First-principles data

Compound, Space group, experiment, Theory, Volume per atom [Å3/atom]
iron chromium oxide (FeCr2O5), "Amm2, no. 38", -, PBE+U, 11
rock salt hafnium nitride, "Fm-3m, no. 225", volume 11.53 Å³/atom (diffraction), SCAN, 11